tetragonal AlGa₂Co₃ (P4/mmm) by AM05 -> formation energy -0.46 eV per atom
cubic SnWV₆ (Pm3̄), on the lattice of V6WGe by r2SCAN+SOC -> density of states within about 0.2 eV of the Fermi level 0.743 states/eV per atom
hexagonal Mo₃Ti₃Ge₂Si (P6̄2m), +2% uniaxial strain along [0001] by r2SCAN meta-GGA -> lowest optical phonon at the zone centre (negative if imaginary) 118.7 cm⁻¹
triclinic ordered Al₀.₅Ga₁.₅Te₃ (P1) by r2SCAN meta-GGA -> formation energy -0.43 eV per atom
tetragonal PbMgC₄N₄S₄ (I4̄), on the lattice of MgHgC4N4S4 by GW (G₀W₀@HSE06) -> calculated smallest direct gap 4.482 eV
tetragonal Zn₃MgBa₄Ge₄ (I4̄2m) by GGA-PBEsol -> density of states within about 0.4 eV of the Fermi level 0.206 states/eV per atom
Rb2CdF4 (I4/mmm) by r2SCAN meta-GGA -> volume 19.4 Å³ per atom
rhombohedral MgSrS₂O₈ (R3̄) by r2SCAN meta-GGA -> lowest optical phonon at the zone centre (negative if imaginary) 102.7 cm⁻¹
cubic Al₂Ni (Fm3̄m) by EAM (force field) -> volume 14.9 Å³ per atom
trigonal Ge₂Bi₂S₅ (P3̄m1) by DFT-LDA -> formation energy -0.39 eV per atom
tetragonal Tl₂MgSiS₄ (I4̄2m) by SCAN+rVV10 -> calculated smallest direct gap 1.103 eV
BeAg2SnTe4 (I-42m), +1.5% shear strain between [100] and [001] by PET-OMAD-S (machine-learned potential) (remark: without LO-TO splitting) -> highest zone-center phonon 457 cm⁻¹
monoclinic AlAu₂Mg (Cm) by GGA-PBEsol -> phonon-limited resistivity at 300 K 9.8 μΩ cm
cubic Zn₂TiMg (Fm3̄m) by HSE06 hybrid DFT -> calculated band gap 0.00 eV
rhombohedral ordered Mg₀.₅Hg₀.₅O (R3̄m), at 4 GPa by HSE06 hybrid DFT -> calculated band gap 3.12 eV
hexagonal AgPd (P6̄m2) by optB88-vdW -> lowest optical phonon at the zone centre (negative if imaginary) 76.75 cm⁻¹
tetragonal Ga₂Ir₂Gd (I4/mmm), -2% uniaxial strain along [001] by PBEsol+SOC -> density of states within about 0.2 eV of the Fermi level 0.530 states/eV per atom, largest spin moment on one atom 6.764 μB, largest orbital moment on one atom, in size 0.038 μB
rhombohedral LaKSSe (R3m) by GGA-PBEsol -> elastic constant C13 21.97 GPa, elastic constant C33 51.97 GPa, elastic constant C44 21.25 GPa, Poisson's ratio (Hill average) 0.252, longitudinal speed of sound in a polycrystal 4.068 km/s, transverse speed of sound in a polycrystal 2.341 km/s
cubic RhMgSb (F4̄3m) by GGA-PBEsol -> formation energy -0.50 eV per atom
TiGaB (P-6m2), -0.5% biaxial strain in the (0001) plane by DFT-LDA -> lowest optical phonon at the zone centre (negative if imaginary) 93.54 cm⁻¹
rhombohedral AlGa₂Y₂Sb₅ (R3m) by PET-MAD-S 1.6 (machine-learned potential) -> formation energy -0.38 eV per atom
rhombohedral SnLu₂Se (R3̄m) by PET-OMat-S (machine-learned potential) -> shear modulus (Hill average) 22.66 GPa, Young's modulus (Hill average) 60.70 GPa, elastic constant C11 80.88 GPa, elastic constant C12 50.43 GPa, elastic constant C13 51.72 GPa, elastic constant C33 102.3 GPa
CsRbH4N2 (Pm), -3% biaxial strain in the (001) plane by DD-r2SCANH -> calculated smallest direct gap 5.241 eV
tetragonal Pt₃Pd₃La₄Sr₂ (I4/mmm) by optB88-vdW -> density of states within about 0.4 eV of the Fermi level 0.580 states/eV per atom
AuGaTe2 (P1), -0.5% biaxial strain in the (001) plane by M08-SO -> calculated smallest direct gap 2.982 eV
LiGeP (P3m1) by DFT-LDA -> hole mass (harmonic mean over directions) 0.490 m_e, shear modulus (Hill average) 26.09 GPa, Young's modulus (Hill average) 65.02 GPa, elastic constant C11 123.2 GPa, elastic constant C12 27.70 GPa
Ag3NbS4 (P-43m) by HSE06 hybrid DFT -> calculated band gap 2.60 eV
rhombohedral AlIn₆Sb₇ (R3m) by r2SCAN meta-GGA -> volume 34.4 Å³ per atom
monoclinic SiSe₂O₆ (P2₁/c) by GGA-PBEsol -> mean electronic relative permittivity 3.595, long-wavelength refractive index (mean over directions) 1.896
trigonal Mg₅CaP₄ (P3̄m1), +0.8% biaxial strain in the (0001) plane by r2SCAN meta-GGA -> strain normal to the (0001) plane -0.436 %
VPd2 (Immm), -0.8% uniaxial strain along [001] by GGA-PBEsol -> volume 13.8 Å³ per atom; vs measured: unstrained VPd2 (Immm): volume = 14.18 Å³/atom (diffraction)
cubic ZrAg₃LiSe₄ (P4̄3m) by LDA+U -> lowest optical phonon at the zone centre (negative if imaginary) 38.91 cm⁻¹, mean electronic relative permittivity 6.850, long-wavelength refractive index (mean over directions) 2.617, birefringence (extraordinary less ordinary index) 0.000